Simulation summary

Task: estimate the MS-PBEl result for FeSi2 (Fm-3m) ((001)-plane biaxial strain: +2.4%).
Answer: volume per atom 13.0 Å³/atom
In experiments on unstrained FeSi2 (P4/mmm), the volume is 12.47 Å³/atom (diffraction).

Task: estimate the hybrid DFT (HSE06) result for TiTaWGa (F-43m).
Answer: formation energy -0.20 eV per atom